First-principles data

- Nb2AlC MAX phase (space group P63/mmc): r2SCAN E_form -0.60 eV atom⁻¹
- B2 AuZn: r2SCAN E_form -0.22 eV atom⁻¹; vs expt.: formation enthalpy -46.1 kJ/mol (298 K)
- NaGeSbO₅ (space group C2/c, no. 15): r2SCAN E_form -1.82 eV atom⁻¹
- CsGa2 (space group P21/m): r²SCAN+rVV10 E_form -0.14 eV atom⁻¹
- Co₂(AsO₄)Cl (space group P4/nmm, no. 129): r2SCAN E_form -1.22 eV atom⁻¹
- CuGaSeS (space group I2₁2₁2₁, no. 24): r²SCAN+rVV10 E_form -0.63 eV atom⁻¹
- ThBC (space group P4122): r2SCAN E_form -0.58 eV atom⁻¹
- NaBaPS₄ (space group P2₁/m, no. 11): r²SCAN+rVV10 E_form -1.31 eV atom⁻¹
- Ti₄CN₂ (space group Cmcm, no. 63): r2SCAN E_form -1.43 eV atom⁻¹
- (SOF₃)(PF₆) (space group Pnma, no. 62): HSE06+D3 E_form -2.18 eV atom⁻¹
- NH₄HCO₂ (space group Pc, no. 7): r²SCAN+rVV10 E_form -0.75 eV atom⁻¹; vs expt.: formation enthalpy -0.6535 eV/atom (quoted from a thermochemical compilation)
- Fe₂BiO (space group I4₁/amd, no. 141): r2SCAN E_form -0.31 eV atom⁻¹
- Na₆Zn(SO₄)₄·2H₂O (space group P1̄, no. 2): r²SCAN+rVV10 E_form -1.78 eV atom⁻¹
- KNaCdO2 (space group C2/c): r2SCAN E_form -1.32 eV atom⁻¹
- ScMn₆GaGe₅ (space group P6̄m2, no. 187): r2SCAN E_form -0.28 eV atom⁻¹
- Mg₆Se₅S (space group C2/m, no. 12): r²SCAN+rVV10 E_form -1.50 eV atom⁻¹
- Ni₆Ge₂B (space group P6̄2m, no. 189): r2SCAN E_form -0.28 eV atom⁻¹
- Ba2CdTe3 (space group Pnma): r2SCAN E_form -1.59 eV atom⁻¹
- K-phase YSiO₂N (space group C2/c, no. 15): r2SCAN E_form -2.88 eV atom⁻¹
- KZnP (space group P6₃/mmc, no. 194): LAK E_form -0.64 eV atom⁻¹
- MgB₂O₄ (space group C2/c, no. 15): r²SCANh E_form -2.75 eV atom⁻¹
- Hf₆CoGa₂ (space group P6̄2m, no. 189): r2SCAN E_form -0.39 eV atom⁻¹
- SrIr₂Al₃ (space group Cmcm, no. 63): r2SCAN E_form -0.82 eV atom⁻¹
- Ag2CuPO4 (space group P1): r2SCAN E_form -1.25 eV atom⁻¹
- SrMn4O8 (space group C2/m): r²SCAN+U E_form -2.17 eV atom⁻¹
- NdFeSi₃ (space group I4mm, no. 107): r2SCAN E_form -0.47 eV atom⁻¹
- TiWP₂ (space group Imm2, no. 44): r2SCAN E_form -0.88 eV atom⁻¹
- RbLiPbO3 (space group Cmcm): r²SCAN+rVV10 E_form -1.47 eV atom⁻¹
- W₂CoB₂ (space group Immm, no. 71): PBEsol E_form -0.53 eV atom⁻¹
- Ca₃LaSb₃ (space group P2₁3, no. 198): r²SCAN+rVV10 E_form -1.32 eV atom⁻¹
- Ba2CaB6O12 (space group R-3): r2SCAN E_form -2.92 eV atom⁻¹
- Y₃Ni₆In₂ (space group Im3̄m, no. 229): r2SCAN E_form -0.38 eV atom⁻¹